DFT results

Q: What does PBE+D3(BJ) give for a two-dimensional (2D) nanosheet of ZrSSe (P63mc) (2-layer slab)?
A: The calculated bandgap energy is 0.49 eV.
Experimentally, ZrSSe (P-3m1) has a band gap of 1.46 eV (single crystal, n-type, approximate).

Task: estimate the DFT-PBEsol result for CoGa3 (P42/mnm).
Answer: calculated bandgap energy 0.00 eV
Experimentally, CoGa3 (P42/mnm) has a band gap of 0 eV (tetragonal, a metal, no gap).

Q: What does DFT-PBE give for YLuAsBi (R3m)?
A: The calculated bandgap energy is 0.00 eV.

Task: estimate the HSE06@PBE result for the (11-20) surface of CuPt-ordered Ga2PAs (R3m) (5.9 Å film).
Answer: calculated bandgap energy 0.96 eV
Experimentally, bulk GaP0.5As0.5 (alloy, F-43m) has a band gap of 2.05 eV.

Q: What does HSEsol give for the (001) surface plane of ordered Si0.5Ge0.5 (Pmma) (22.2 Å thick hydrogen-passivated film)?
A: The calculated bandgap energy is 1.28 eV.
As measured, Si0.5Ge0.5 (alloy, amorphous) has an optical gap of 1.43 eV (film, hydrogenated a-Si,Ge:H, about 50 at.% Ge, magnetron sputtered, Tauc plot).

Q: What does DFT (LDA) give for CoNiSi2 (Pmm2)?
A: The calculated bandgap energy is 0.00 eV.

Q: What does DFT-PBEsol give for the (001) surface of rutile-type ZrO2 (P42/mnm) (6.5 Å film)?
A: The calculated bandgap energy is 3.95 eV.
Experimentally, bulk ZrO2 (phase not stated) has a band gap of 5.8 eV.

Task: estimate the DFT-HSE06 result for the (100) surface plane of ordered Mg0.5Zn0.5Te (Pmn21) (thickness t = 8.9 Å).
Answer: calculated bandgap energy 3.11 eV

Q: What does PBE+D3(BJ) give for the (001) surface plane of SnGeSi (C2/m) (16.0 Å thick hydrogen-passivated film)?
A: The calculated bandgap energy is 0.59 eV.

Q: What does DFT-PBE give for the (110) surface plane of rock-salt barium monoselenide (thickness t = 4.7 Å)?
A: The calculated bandgap energy is 2.45 eV.
Experiment gives bulk BaSe (NaCl type, Fm-3m) a band gap of 3.42 eV (single crystal, 2 K, indirect, X conduction band to Γ valence band).

Task: estimate the HSE06@PBE result for the (110) surface plane of aluminium nitride (F-43m) (thickness t = 10.8 Å).
Answer: calculated bandgap energy 3.87 eV
As measured, bulk AlN (zincblende, F-43m) has a band gap of 5.34 eV.

Q: What does PBE+D3 give for the (0001) surface plane of α-gallia (R-3c) (thickness t = 6.8 Å)?
A: The calculated bandgap energy is 2.82 eV.
Measurements on bulk Ga2O3 (α, corundum, R-3c) find a band gap of 5.1 eV.

Q: What does vdW-DF-C09 give for the (001) surface plane of NaLuO2 (I41/amd) (thickness t = 7.5 Å)?
A: The calculated bandgap energy is 3.05 eV.

Q: What does DFT-r2SCAN give for the (101) surface plane of YCo2B2 (I4/mmm) (thickness t = 13.3 Å)?
A: The calculated bandgap energy is 0.00 eV.

Q: What does HSE06@PBE give for SnHfO3 (R-3)?
A: The calculated bandgap energy is 3.11 eV.

Q: What does DFT (LDA) give for a two-dimensional (2D) nanosheet of SnBiSbTe4 (R3m) (layer count 1)?
A: The calculated bandgap energy is 0.69 eV.

Task: estimate the PW91 result for the (110) surface plane of IrNi2Cu (Pmmm) (thickness t = 8.4 Å).
Answer: calculated bandgap energy 0.00 eV

Task: estimate the AM05 result for GeSi5 (P3m1).
Answer: calculated bandgap energy 0.50 eV

Task: estimate the DFT-HSE06 result for a sheet of Sn4S5Se3 (Pm) (2 layers).
Answer: calculated bandgap energy 1.61 eV
In the lab, bulk SnS1.25Se0.75 (alloy, P-3m1) shows an optical gap of 1.71 eV (300 K, piezoreflectance).

Q: What does PBE0 give for Rb2SnBr3I3 (Fmm2)?
A: The calculated bandgap energy is 1.88 eV.

Task: estimate the DFT (LDA) result for ordered Ga0.8Al0.2P0.4As0.6 (R3m).
Answer: calculated bandgap energy 0.90 eV

Q: What does DFT (LDA) give for PbSn2O3 (Pmmn)?
A: The calculated bandgap energy is 0.23 eV.

Q: What does DFT (LDA) give for a two-dimensional (2D) nanosheet of ordered Hf0.5Zr0.5S0.5Se1.5 (Pm) (2-layer slab)?
A: The calculated bandgap energy is 0.31 eV.

Task: estimate the revPBE result for a (11-20) slab of nickel monoarsenide (approximately 7 Å thick, with Mn on the outermost Ni sites).
Answer: calculated bandgap energy 0.00 eV

Q: What does DFT-PBE give for the (100) surface plane of PtNiGeSi (Pmn21) (thickness t = 10.7 Å)?
A: The calculated bandgap energy is 0.00 eV.

Q: What does HSE06@PBE give for B-tantalum(V) oxide?
A: The calculated bandgap energy is 5.01 eV.
In experiments on Ta2O5 (phase not stated), the band gap is 4.0 eV.

Q: What does HSE06@PBE give for a two-dimensional (2D) nanosheet of lead(II) selenide (Cmcm) (3-layer slab)?
A: The calculated bandgap energy is 1.39 eV.
When bulk PbSe (Fm-3m) is measured, the band gap is 0.28 eV (direct).

Q: What does HSEsol give for the (11-20) surface plane of 2H-copper(I) gallium oxide (thickness t = 5.9 Å)?
A: The calculated bandgap energy is 2.22 eV.
Experiment gives bulk CuGaO2 (delafossite) an optical gap of 3.6 eV (direct absorption edge).

Task: estimate the HSE03 result for Sc3AlN4 (R-3m).
Answer: calculated bandgap energy 1.03 eV

Task: estimate the DFT-PBEsol result for a two-dimensional (2D) nanosheet of Sn6TeSSe10.
Answer: calculated bandgap energy 0.55 eV

Task: estimate the DFT-PBEsol result for Cd2PbO4 (I4/mmm).
Answer: calculated bandgap energy 0.00 eV
When Cd2PbO4 (amorphous) is measured, the optical gap is 1.8 eV.

Q: What does HSE06@PBE give for a (0001) film of LiNbO3 (about 9 Å thick)?
A: The calculated bandgap energy is 5.99 eV.